Computed values

| Crystal | Symmetry | Method | Shear modulus G [GPa] | Young's modulus E [GPa] | lab value |
|---|---|---|---|---|---|
| BeGaAsTe | R3m, #160 | r2SCAN meta-GGA | 44 | 108 | - |
| LiBiSe2 | I41/amd | r2SCAN+rVV10 | 32 | 79 | - |
| tetraindium triselenide | Pnnm, #58 | r2SCAN+rVV10 | 18 | 47 | Young's modulus = 47 GPa (ultrasonic pulse-echo) |
| CdSb₂Br₂ | R-3m, #166 | r2SCAN+D4 | 10 | 26 | - |
| Ti₄CAs₃ | P6₃/mmc, #194 | r2SCAN meta-GGA | 89 | 222 | - |
| Cu₂SiSe₃ | Imm2, #44 | r2SCAN+rVV10 | 30 | 80 | - |
| Pd4Pt16As5Se11 | P1 | r2SCAN meta-GGA | 45 | 122 | - |
| MgMnB24C4 | Imm2 | r2SCAN meta-GGA | 220 | 503 | - |
| Zn5Ga20O2N22 | Imm2 | r2SCAN meta-GGA | 39 | 107 | - |
| L12 PtAu₃ | - | r2SCAN meta-GGA | 21 | 61 | - |
| Pd₅CuZn₃ | P-31m, #162 | r2SCAN meta-GGA | 35 | 99 | - |
| In3GaN4 | I-42m | r2SCAN meta-GGA | 66 | 172 | - |
| Ta9Co8CuGa2Ge7 | I-4m2 | r2SCAN meta-GGA | 110 | 278 | - |
| LiZn3 | R32 | r2SCAN meta-GGA | 45 | 109 | - |
| LiCu₃Ge₂O₆ | R-3c, #167 | r2SCAN meta-GGA | 69 | 180 | - |
| Li2Ge2S5 | Pmm2 | r2SCAN+rVV10 | 13 | 35 | - |
| YCuO₃ | Pnma, #62 | r2SCAN+U | 67 | 174 | - |
| Sn₄SbPTe₄ | C2/m, #12 | r2SCAN meta-GGA | 30 | 74 | - |
| FeNiP₆ | C2/m, #12 | r2SCAN meta-GGA | 120 | 284 | - |
| CoTe₅ | P-3m1, #164 | r2SCAN+rVV10 | 15 | 40 | - |
| LiCu₂Sn | Fm-3m, #225 | r2SCAN meta-GGA | 34 | 90 | - |
| Tl₂GeTe₃ | Pnma, #62 | r2SCAN meta-GGA | 8 | 22 | - |
| calcium-intercalated graphite (CaC₆) | - | r2SCAN meta-GGA | 112 | 276 | - |
| NbV₂Si | P4₂/mmc, #131 | r2SCAN meta-GGA | 87 | 228 | - |
| Cu₂ZnGaSi₂P₃S₃ | P2, #3 | r2SCAN+rVV10 | 49 | 126 | - |
| Ti₃Pd₂InO | Fd-3m, #227 | DFT (PBEsol) | 62 | 166 | - |
| Zr2GaC | P63/mmc | r2SCAN meta-GGA | 95 | 231 | - |
| Pd5P8S2 | P21/c | r2SCAN+rVV10 | 39 | 102 | - |
| Cs₂TiSnW₂O₈(AsO₄)₂ | P3, #143 | r2SCAN meta-GGA | 17 | 38 | - |
| Al₂MoO₆ | P4₂/mnm, #136 | r2SCAN+U | 137 | 344 | - |
| Li3Ti5Co3Ni2Ge5 | I-4m2 | r2SCAN meta-GGA | 98 | 242 | - |
| Mg₅Ag₅Sb | P3m1, #156 | r2SCAN+rVV10 | 29 | 76 | - |